Computed values

compound & symmetry & theory & result & lab value \\
\hline
aluminum arsenide & P4$_2$/mnm & r2SCAN & mass density 3.533 g cm⁻³; average distance from each atom to its closest neighbor 2.441 Å; lattice parameter along the a axis 6.891 Å; lattice parameter c 4.034 Å; average distance from the As site to its 4 nearest neighbors 2.458 Å & AlAs (F-43m): density 3.7 g/cm³ \\
CsScTe$_2$ & R3m & r2SCAN & mass density 4.935 g cm⁻³; average distance from each atom to its closest neighbor 3.176 Å; lattice parameter along the a axis 4.348 Å; lattice parameter c 26.69 Å; average distance from the Sc site to its 6 nearest neighbors 2.979 Å & - \\
cesium calcium bromide & P4/mbm & r2SCAN & mass density 3.703 g cm⁻³; average distance from each atom to its closest neighbor 3.048 Å; lattice parameter along the a axis 8.021 Å; lattice parameter c 5.753 Å; average distance from Br to its 2 nearest neighbors 2.867 Å & CsCaBr3 (Pm-3m): density 3.72 g/cm³ (Eu2+-doped) \\
In$_2$Bi$_2$Te$_5$ & P$\bar{3}$m1 & r²SCAN+D3(BJ) & mass density 7.302 g cm⁻³; average distance from each atom to its closest neighbor 3.076 Å; lattice parameter along the a axis 4.392 Å; lattice parameter c 17.50 Å; mean radius of the first coordination shell around the tellurium site 3.130 Å & - \\
K2Al2P2S & C2/m & r2SCAN & mass density 2.203 g cm⁻³; average distance from each atom to its closest neighbor 2.545 Å; lattice parameter along the a axis 12.95 Å; b 3.904 Å; lattice parameter c 7.892 Å; lattice angle β of the conventional cell 121.3 deg & - \\
MgCdHgSe$_3$ & P3m1 & PBEsol & mass density 5.720 g cm⁻³; average distance from each atom to its closest neighbor 2.610 Å; lattice parameter along the a axis 4.295 Å; lattice parameter c 10.43 Å; average distance from the Se site to its 4 nearest neighbors 2.624 Å & - \\
AgTlSnCl$_6$ & P312 & r2SCAN & mass density 3.870 g cm⁻³; average distance from each atom to its closest neighbor 2.575 Å; lattice parameter along the a axis 6.833 Å; lattice parameter c 6.830 Å; mean nearest-neighbour (NN) separation for chlorine 2.461 Å & - \\
BaSr$_2$Ga$_3$ & P$\bar{1}$ & r2SCAN & mass density 4.023 g cm⁻³; average distance from each atom to its closest neighbor 2.950 Å; lattice parameter along the a axis 7.571 Å; b 7.586 Å; lattice parameter c 8.981 Å; average distance from Ba to its 6 nearest neighbors 3.501 Å & - \\
aluminum sulfide & Imm2 & r2SCAN & mass density 2.285 g cm⁻³; average distance from each atom to its closest neighbor 2.222 Å; lattice parameter along the a axis 3.665 Å; b 11.13 Å; lattice parameter c 5.350 Å; mean radius of the first coordination shell around the sulfur site 2.264 Å & Al2S3 (hexagonal, P63mc): density 2.37 g/cm³ \\
InAl$_5$P$_4$As$_2$ & P3m1 & r2SCAN & mass density 3.275 g cm⁻³; average distance from each atom to its closest neighbor 2.407 Å; lattice parameter along the a axis 3.964 Å; lattice parameter c 19.51 Å; average distance from the As site to its 4 nearest neighbors 2.479 Å & - \\
Ag$_4$C$_2$S$_3$O$_3$ & Pm & r2SCAN & mass density 4.609 g cm⁻³; average distance from each atom to its closest neighbor 1.758 Å; lattice parameter along the a axis 4.233 Å; b 10.72 Å; lattice parameter c 4.852 Å; lattice angle β of the conventional cell 101.3 deg & - \\
La$_2$PtZn & Amm2 & r2SCAN & mass density 8.483 g cm⁻³; average distance from each atom to its closest neighbor 2.955 Å; lattice parameter along the a axis 4.570 Å; b 4.047 Å; lattice parameter c 11.39 Å; average distance from the La site to its 7 nearest neighbors 3.160 Å & - \\
MgLu$_3$O & Pm$\bar{3}$m & PBEsol & mass density 9.339 g cm⁻³; average distance from each atom to its closest neighbor 2.517 Å; lattice parameter along the a axis 4.649 Å; average distance from the Lu site to its 2 nearest neighbors 2.325 Å & - \\
TiZn2Ir & P4/mmm & PBEsol & mass density 10.90 g cm⁻³; average distance from each atom to its closest neighbor 2.600 Å; average distance from Ir to its 12 nearest neighbors 2.722 Å; average distance from Zn to its 12 nearest neighbors 2.722 Å & - \\
Ba$_4$AlGaTe$_8$ & Pm & r2SCAN & mass density 5.281 g cm⁻³; average distance from each atom to its closest neighbor 2.877 Å; lattice parameter along the a axis 8.161 Å; b 6.798 Å; lattice parameter c 9.907 Å; lattice angle β of the conventional cell 107.5 deg & - \\
ZrNiSi & Pnma & r2SCAN & mass density 6.634 g cm⁻³; average distance from each atom to its closest neighbor 2.470 Å; lattice parameter along the a axis 6.468 Å; b 3.801 Å; lattice parameter c 7.250 Å; average distance from the Ni site to its 4 nearest neighbors 2.401 Å & a = 6.47, b = 3.815, c = 7.263 Å (quoted from experiment, on the paper's own axes) \\